DFT results

At the PET-MAD-S 1.6 (machine-learned potential) level, HfTa2NbN4 (Cmmm) (under an applied pressure of 1.5 GPa) shows a volume of 10.8 Å³/atom. According to SevenNet-l3i5+D3(BJ) (machine-learned potential), AgCuI2 (P3m1) has a volume of 30.2 Å³/atom. According to SevenNet-0+D3(BJ) (machine-learned potential), SnPbHf2O6 (Amm2) has a volume of 14.3 Å³/atom. According to GFN1-xTB (tight binding), hexagonal-diamond Ge (P63/mmc) (+2.4% biaxial strain in the (10-10) plane) has a volume of 25.1 Å³/atom. When unstrained Ge (Fd-3m) is measured, the volume is 22.64 Å³/atom (298 K, diffraction). At the DFT-PBEsol level, SrPbRu2O6 (I-42m) ((110)-plane biaxial strain: +1%) shows a volume of 12.1 Å³/atom. According to PET-MAD-S 1.6 (machine-learned potential), W3GeSi5 (Fmm2) (+3% biaxial strain in the (001) plane) has a volume of 14.3 Å³/atom. According to PET-OMAD-S (machine-learned potential), 2H-CuInO2 (P63/mmc) has a volume of 13.7 Å³/atom. In the lab, CuInO2 (R-3m) shows a volume of 13.60 Å³/atom (diffraction). At the DFT-PBEsol level, RbCl (Pm-3m) shows a volume of 29.4 Å³/atom. In the lab, RbCl (Fm-3m) shows a volume of 35.60 Å³/atom (diffraction). According to DFT (LDA), chalcopyrite CuGaSe2 (I-42d) (-0.75% biaxial strain in the (001) plane) has a volume of 20.8 Å³/atom. Measurements on unstrained CuGaSe2 (I-42d) find a volume of 21.76 Å³/atom (293 K, diffraction). At the PBE+D3(BJ) level, VSnS2Se2 (P3m1) shows a volume of 21.2 Å³/atom. According to r²SCAN+D3(BJ), NaBiS2 (P4/mmm) has a volume of 22.4 Å³/atom. At the SevenNet-0 (machine-learned potential) level, FeB-type HfSi shows a volume of 17.2 Å³/atom. Experimentally, it has a volume of 16.97 Å³/atom (diffraction).